Computed values

LDA predicts that monoclinic Mg2MnIBr5 (space group Cm) (remark: doubtful: it includes the strain energy of another functional's geometry) has a formation energy from the elements of -1.41 eV/atom. HSE06 gives rhombohedral K2SrSnCl6 (space group R3) a calculated largest energy gap near the Fermi level of 4.713 eV and a calculated E_LUMO − E_HOMO of 4.713 eV. HSE06 predicts that the point defect W_Ta in a sheet of PtTa2Se6 (substitution level 1/6) has an electronic DOS in a window of about ±0.4 eV centered on the Fermi energy of 0.139 states/eV per atom. PBEsol predicts that rhombohedral Zn4SSe2Te (space group R3m) has a Θ_D (elastic) of 271.8 K. PBEsol predicts that monoclinic Li10CuAgO8 (space group C2/m) has a strong-absorption onset (α = 10 μm⁻¹) of 1.808 eV, a reflectance R at λ = 589 nm of 27.30 %, a refractive index n (λ = 589 nm) of 2.794, an absorption index k at 589 nm of 0.989, a refractive index n (λ = 193 nm) of 1.455 and an absorption index k at 193 nm of 0.696. r2SCAN predicts that Co6NiGe4 (space group P3m1) has an electronic DOS in a window of about ±0.4 eV centered on the Fermi energy of 0.707 states/eV per atom, a spin polarization near the Fermi level of -42.98 % and a largest atomic spin magnetic moment of 2.005 μB. PBEsol predicts that a neutral Y-on-In antisite in Y8CoIn3 (space group P63mc) (24-atom cell, from the pure elements) has a ΔE_f of 2.66 eV. PBEsol predicts that Pd8InGa2 (space group Immm) has a cell volume per atom of 15.2 A^3/atom. HISS gives hexagonal Mg3RuRh2Sn3(10-10) surface (space group P-62m) (film thickness 19.5 Å) a workfunction of 4.26 eV. SevenNet-l3i5+D3(BJ) (machine-learned potential) predicts that LiNbO3-type LiTaO3 has a formation energy from the elements of -2.76 eV/atom. As measured, it has a formation enthalpy of -1416 kJ/mol (rhombohedral, powder, 298 K, oxide melt solution calorimetry with thermochemical cycle). MACE-MPA-0 (machine-learned potential) gives monoclinic GaAl2P2Sb (space group Cm) a lowest zone-centre optic mode frequency (negative when imaginary) of 82.87 cm⁻¹. BEEF-vdW predicts that tetragonal Zr2CrZn (space group P4/mmm) has an electronic DOS in a window of about ±0.2 eV centered on the Fermi energy of 1.110 states/eV per atom and a mean magnitude of the group velocity on the Fermi surface of 2.836 10⁵ m/s. LDA predicts that tetragonal GaAs(100) surface (space group P4_2/mnm) (film thickness 13.8 Å) (remark: doubtful: it includes the strain energy of another functional's geometry) has a surface energy per unit area of 0.53 J m-2. Experiment gives GaAs (F-43m) a surface energy of 0.76 J/m² (single crystal, (110) face, double cantilever beam). PBEsol gives orthorhombic Sc3P (space group Pnma) a formation energy from the elements of -0.86 eV/atom. HSE06 predicts that the point defect W_Pt in trigonal Pt2Al3 (space group P-3m1) (substitution level 1/18) has an electronic DOS in a window of about ±0.4 eV centered on the Fermi energy of 0.243 states/eV per atom. PBEsol predicts that monoclinic VNiGe(010) surface (space group P2_1/m) (film thickness 8.1 Å) has a surface energy per unit area of 2.19 J m-2. r²SCAN+rVV10 predicts that tetragonal Sc5Si3(101) surface (space group I4/mcm) (film thickness 9.5 Å) has a workfunction of 3.49 eV. LDA gives the point defect As_C (site 1 of 3) in orthorhombic Si4C3Ge (space group Pmn2_1) (substitution level 1/12) an electronic DOS in a window of about ±0.4 eV centered on the Fermi energy of 0.143 states/eV per atom. HISS predicts that tetragonal MgSeO4 (space group I-4) has a calculated largest energy gap near the Fermi level of 7.436 eV and a calculated E_LUMO − E_HOMO of 7.436 eV. PBEsol predicts that a film with its surfaces parallel to the (001) planes of MoSi2 (approx. thickness 8 Å, Al instead of the outermost Si) has a workfunction of 3.38 eV. LDA predicts that orthorhombic Y2NiGe6(010) surface (space group Amm2) (film thickness 7.9 Å) (remark: doubtful: it includes the strain energy of another functional's geometry) has a surface energy per unit area of 1.29 J m-2. r²SCAN+rVV10+SOC gives the neutral point defect V_Si (site 2 of 3) in tetragonal Ca2TaPt3Si4 (space group P-4m2) (40 atoms/cell) an electronic DOS in a window of about ±0.4 eV centered on the Fermi energy of 0.427 states/eV per atom. HSE06 predicts that the (110) surface of BaAgSbSe3 (space group P21/m) (11.3 Å film) has a calculated minimum direct energy gap of 1.764 eV. HSE06 gives cubic Ti3TaN (space group Pm-3m) a cell volume per atom of 14.3 A^3/atom. r2SCAN predicts that monoclinic Ag2V2TiS6 (space group C2/m) has a formation energy from the elements of -0.93 eV/atom. r2SCAN gives rhombohedral CuAlF6(11-20) surface (space group R-3) (film thickness 7.3 Å) an electron affinity (EA) of 10.05 eV. r2SCAN predicts that Ni substituting for Fe (next to 8 Co and 6 Fe) in Fe6Co5Pt (space group P-3m1) (1 in 18) has an electronic DOS in a window of about ±0.4 eV centered on the Fermi energy of 0.607 states/eV per atom, a spin polarization near the Fermi level of -55.17 %, a M_tot per cell of 81.85 μB and a largest atomic spin magnetic moment of 3.192 μB. r2SCAN predicts that monoclinic Zr4Ir4Si3Ge (space group Pm) has a theoretical density of 11.01 g/cc, a mean nearest-neighbour distance of 2.570 angstrom, a lattice parameter along the a axis of 6.580 angstrom, a cell parameter along the b axis of 3.980 angstrom, a cell parameter along the c axis of 7.437 angstrom and a lattice parameter β (conventional cell) of 90.19 degrees. PBEsol predicts that the neutral point defect V_Ni (next to 12 Ni) in rhombohedral Ni4Zn (space group R-3m) (35 atoms/cell) has a mean outward displacement of first-shell atoms from the defect site of -0.026 angstrom and a largest host-atom relaxation distance of 0.042 angstrom. vdW-DF-cx gives orthorhombic Pt5Ag3 (space group Amm2) (remark: doubtful: it includes the strain energy of another functional's geometry) a formation energy from the elements of 0.00 eV/atom. PET-OMat-S+D3(BJ) (machine-learned potential) gives a free-standing 2D crystal of rhombohedral Te2As2S (space group R-3m) (layer count 2) a cleavage energy E_cl of 0.44 J m-2. PBEsol gives beta-AgAlO2(100) surface (film thickness 10.7 Å) an electron affinity (EA) of 4.89 eV.